Crystal; Symmetry; System; Method; Volume per atom [Å³ per atom]; experiment
BaAuGa; Pnma; -; HISS; 26.1; -
VPd2Pt2; P4/m; superlattice, 1/1 stacking; PET-OMat-S (machine-learned potential); 14.9; -
ZnHgAs2P2; P222_1; superlattice, 2/2 stacking; PET-OMAD-S (machine-learned potential); 21.4; -
Nb4Se3S3; P-1; superlattice, 2/2 stacking; PBEsol; 18.5; -
Mg2TiGeO6; C2/m; superlattice, 1/1 stacking; r2SCAN; 9.4; -
montroydite (mercury oxide); -; -; LDA; 14.3; volume = 16.07 Å³/atom (diffraction)
TiRhCu2Ni2; Imm2; superlattice, 1/1 stacking; HSE06; 12.2; -
cubic boron monoarsenide; F-43m; -; LDA; 13.4; volume = 13.63 Å³/atom (diffraction)
HfZrSiGeSe8; I-4; superlattice, 1/1 stacking; PBEsol; 22.0; -
Ta2Zr2In2AlGa; P4mm; superlattice, 3/3 stacking; PET-OMAD-S (machine-learned potential); 18.6; -
BaCa2Zn2Cd2; R-3m; -; r2SCAN; 30.1; -
SrLiBiTe3; P21/m; -; PBEsol; 31.8; -
Hf2Zr2C; P4/mmm; superlattice, 3/3 stacking; r2SCAN; 19.3; -
TiN (titanium(III) nitride); P-62m; -; r2SCAN; 10.5; TiN (Fm-3m): volume = 9.51 Å³/atom (diffraction)
Zr2Sn2S5Se2Te; P3m1; superlattice, 4/4 stacking; rev-vdW-DF2; 24.6; -
AgAlGaS3Br; Cm; superlattice, 1/1 stacking; HSE06; 24.2; -
Ta2Te2Se3S3; Pm; superlattice, 1/1 stacking; PET-MAD-S 1.6 (machine-learned potential); 24.3; -
V2CoIrNi2Si6; Pm; superlattice, 1/1 stacking; r2SCAN; 13.7; -
La2AgPb; Fm-3m; -; AM05; 29.0; -
HfTaSi; Ima2; -; PBEsol; 16.9; -
Li4ReWS6; R32; 2 + 2 superlattice; r2SCAN; 15.0; -
LaScZr2P4; P2/m; superlattice, 1/1 stacking; SG4; 19.8; -
SrNiRuSiGe; Imm2; 3 + 3 superlattice; PBEsol; 17.4; -
cubic Laves phase HfCr2; -; -; PET-OMat-S (machine-learned potential); 14.8; -
Fe6SiGe; Pm-3; superlattice, 1/1 stacking; r2SCAN; 12.0; -
MoPdCo2Ge2; P4mm; -; PBEsol; 13.3; -
HfTiNb4; C2/m; superlattice, 2/2 stacking; r2SCAN; 18.5; -
Ca6Mg2CN; P4/mmm; 1 + 1 superlattice; HSE06; 26.4; -
HfZrGe2; Pmc2_1; superlattice, 2/2 stacking; SevenNet-l3i5 (machine-learned potential); 18.8; -
BaMgPH; P3m1; -; PET-OMat-S (machine-learned potential); 21.5; -
Mo2C (molybdenum hemicarbide); P-3m1; -; r2SCAN; 12.5; -
Pb2Mg2Sn2Te3Se3; Pm; superlattice, 1/1 stacking; PBEsol; 28.2; -